Simulation summary

Ti₂RhPdGa₂ (P-6m2, no. 187)
functional: DFT-HSE06
remark: doubtful: it includes the strain energy of another functional's geometry
formation energy: -0.83 eV per atom

cadmium sulfide (CdS) (P4₂/mnm, no. 136), -2.4% strain applied along the [110] axis
functional: evGW@r2SCAN
calculated band gap: 2.57 eV
lab value: unstrained CdS (phase not stated): band gap 2.5 eV (macroscopic crystal)

AgPN₂ (I-42d, no. 122)
functional: RS-DDH
calculated band gap: 3.58 eV

NbNi₃ (Pm-3n, no. 223)
functional: DFT-PBEsol
volume: 12.1 Å³ per atom
lab value: NbNi3 (Pmmn): volume 12.44 Å³/atom (diffraction)

YZr2N3 (I4/mmm)
functional: DFT-r2SCAN
volume: 12.8 Å³ per atom

NbW₂ (Fd-3m, no. 227)
functional: DFT-PBEsol
electrons' mean free path at 300 K: 1.587 nm

L21 TiCu₂Al, +3% strain applied along the [110] axis
functional: HISS
calculated band gap: 0.00 eV

TiV₃In₂C₂ (P3m1, no. 156)
functional: DFT-PBEsol
density of states within about 0.2 eV of the Fermi level: 0.596 states/eV per atom
shear modulus (Hill average): 105.1 GPa
Young's modulus (Hill average): 259.0 GPa
elastic constant C11: 297.1 GPa
elastic constant C12: 82.60 GPa
elastic constant C13: 101.9 GPa

LaAgPt2Tl2 (Cccm)
functional: DFT-HSE06
remark: without LO-TO splitting
highest zone-center phonon: 188 cm⁻¹

Sc₂BiSbO₈ (Cmmm, no. 65)
functional: DFT-PBEsol
elastic Debye temperature: 525.1 K

Sr₂PI (P-3m1, no. 164), constrained to the Ba₂PI lattice
functional: TPSS
calculated smallest direct gap: 1.764 eV

ordered ZnSe₀.₄Te₀.₆ (I-4m2, no. 119)
functional: DFT-HSE06
volume: 26.6 Å³ per atom

Au3Zn (I4/mmm)
functional: vdW-DF-C09
density of states within about 0.2 eV of the Fermi level: 0.289 states/eV per atom
mean Fermi velocity: 12.06 10⁵ m/s

Ta₃Ti₂ (I4/mmm, no. 139)
functional: mBEEF
volume: 17.0 Å³ per atom

BaNi₃Li₂ (P6/mmm, no. 191)
functional: MACE-MPA-0 (machine-learned potential)
formation energy: 0.06 eV per atom

TaPd₂ (Immm, no. 71), biaxially strained by -2.25% in the (100) plane, cell otherwise fixed
functional: DFT-r2SCAN
density of states within about 0.2 eV of the Fermi level: 0.529 states/eV per atom
mean Fermi velocity: 5.455 10⁵ m/s
energy relative to the unstrained cell: 27.10 meV/atom
mean in-plane stress, positive in tension: -13.23 GPa

dimanganese arsenide (Mn₂As) (P4/nmm, no. 129)
functional: DFT-PBEsol
calculated band gap: 0.00 eV

MgLa2 (Cmcm), -1% biaxial strain in the (001) plane
functional: MS1
density of states within about 0.2 eV of the Fermi level: 1.087 states/eV per atom

Mg₂NbCu₃ (P4/mmm, no. 123)
functional: DFT-HSE06
lowest optical phonon at the zone centre (negative if imaginary): 95.98 cm⁻¹

IrRu₃ (P6₃/mmc, no. 194)
functional: OFR2
volume: 13.6 Å³ per atom

spinel zinc gallate (Fd-3m, no. 227), under uniaxial strain of -1.5% in the [111] direction, other dimensions fixed
functional: DFT-HSE06
calculated band gap: 4.50 eV

Ca₃NSb (P6₃/mmc, no. 194)
functional: DFT-PBEsol
remark: doubtful
static dielectric constant: 26.3

InGaY₂N₄ (R3m, no. 160)
functional: DFT-PBEsol
remark: doubtful
static dielectric constant: 13.9

SrPtCu (P-6m2)
functional: vdW-DF-C09
formation energy: -0.47 eV per atom

ZnCdSn₂P₃As (P1, no. 1), biaxially strained by +2% in the (001) plane, cell otherwise fixed
functional: DFT-PBEsol
lowest optical phonon at the zone centre (negative if imaginary): 64.15 cm⁻¹

Ca2MgY3Te3Se3 (Cm)
functional: DFT-HSE06
calculated band gap: 0.00 eV

Hf2SnS3Se3 (R3)
functional: DFT (LDA)
shear modulus (Hill average): 22.37 GPa
Young's modulus (Hill average): 56.81 GPa
elastic constant C11: 116.4 GPa
elastic constant C12: 40.78 GPa
elastic constant C13: 18.47 GPa
elastic constant C33: 40.66 GPa

gamma-H₄NBr, -0.75% strain applied along the [100] axis
functional: B3LYP
calculated smallest direct gap: 5.934 eV

Mn₃Pt (Pm-3m, no. 221), +1% biaxial strain parallel to (110)
functional: PBEsol+DMFT
largest lasting moment of a d shell in the paramagnet: 1.976 μB
largest instantaneous moment of a d shell: 2.741 μB
mass enhancement of the quasiparticles: 4.467

B11 TiAu, under +2.25% shear between [110] and [001]
functional: DFT-r2SCAN
lowest optical phonon at the zone centre (negative if imaginary): 99.33 cm⁻¹

Pd3Cd (R-3m)
functional: DFT-HSE06
density of states within about 0.4 eV of the Fermi level: 0.615 states/eV per atom
highest zone-centre vibration of the computed cell: 196.4 cm⁻¹

calcium orthogermanate (Ca₂GeO₄) (Pbam, no. 55)
functional: DFT-HSE06
calculated band gap: 4.59 eV